DFT results

Task: estimate the r2SCAN+rVV10 result for Hg2C (Pn-3m).
Answer: volume 19.6 Å³/atom

Task: estimate the r2SCAN+rVV10 result for YCuTe2 (P2/m).
Answer: volume 27.5 Å³/atom

Q: What does r²SCAN give for Ni3Pd (I4/mmm)?
A: The volume is 11.7 Å³/atom.

Q: What does r²SCAN give for Ca3Ga2Si2 (Immm)?
A: The volume is 23.5 Å³/atom.

Task: estimate the r²SCAN result for Ti6NbRh5 (Immm).
Answer: volume 15.0 Å³/atom

In the lab, MnSb2O6 (P321) shows a volume of 11.75 Å³/atom (diffraction).
Q: What does r2SCAN+U give for MnSb2O6 (P321)?
A: The volume is 11.9 Å³/atom.

Task: estimate the r²SCAN result for Lu7Nb8WC16 (P-1).
Answer: volume 12.2 Å³/atom

Task: estimate the r²SCAN result for Y15Bi16NiO48 (P1).
Answer: volume 15.7 Å³/atom

Task: estimate the HSE06 result for Y15Ag16ScSe32 (P1).
Answer: volume 24.9 Å³/atom

Q: What does r²SCAN give for Zr2RuAl3 (P6_3/mmc)?
A: The volume is 17.1 Å³/atom.

Task: estimate the r²SCAN result for Ti6Nb17MoO36 (P1).
Answer: volume 13.0 Å³/atom

Q: What does r²SCAN give for La2Zn5In (Cmcm)?
A: The volume is 21.7 Å³/atom.